Experiment gives unstrained BeO (P63mc) a band gap of 10.6 eV. When wurtzite beryllium oxide in #186 (biaxially strained by +3.6% in the (0001) plane) is calculated with GW (G0W0@PBE), the calculated Eg (direct) is 9.345 eV. We ran r²SCAN on AlGa2SbAs2 in #119 and found that its calculated Eg (direct) is 0.752 eV. We ran B3LYP on Zn2Cd2S3Se in #156 (+1.5% (0001) biaxial strain, out-of-plane dimension fixed) and found that its calculated Eg (direct) is 2.123 eV. We ran GGA-PBEsol on ScInZn4O7 in #194 (biaxially strained by +3% in the (0001) plane) and found that its calculated Eg (direct) is 1.285 eV. When unstrained Sb2Se3 (orthorhombic, Pnma) is measured, the smallest direct gap is 1.17 eV (298 K). When antimony selenide (Sb2Se3) in #62 (uniaxial strain ∥ [010]: +3%) is calculated with HSE06@PBE, the calculated Eg (direct) is 1.150 eV. When AlYSe3 in #74 is calculated with PBE0@PBE, the calculated Eg (direct) is 2.076 eV. We ran BLYP on Sc2F3Cl3 in P-6m2 and found that its calculated Eg (direct) is 2.101 eV. In experiments on ZnMgO2 (alloy, P63mc), the band gap is 4.5 eV (film). We ran HSE06@PBE on ZnMgO2 in #156 (biaxially strained by -1.5% in the (0001) plane) and found that its calculated Eg (direct) is 3.600 eV.